| formula | space group | system | functional | remark | result | experimental value |
|---|---|---|---|---|---|---|
| rhombohedral Al1 In1 O3 | R3c | -2% (10-10) biaxial strain | mTASK | - | theoretical E_g (direct) 4.156 eV | - |
| PdAgZnGa | F-43m | - | PET-OMat-S (machine-learned potential) | - | mean atomic volume 15.6 Å3/atom | - |
| CuNi2AuIn2 | Cmmm | +1.5% uniaxial strain along [001] | GGA-PBEsol | - | mean atomic volume 16.9 Å3/atom | - |
| monoclinic Cl1 Rh1 Te1 | C2/m | +3.6% [001]/[010] shear strain | HSE06+D3 | doubtful: the k-points may have missed a band edge, or a crossing of bands | theoretical band gap 1.71 eV | unstrained Cl1 Rh1 Te1 (C2/m): band gap = 0.7 eV (295 K, transmission EELS excitation onset) |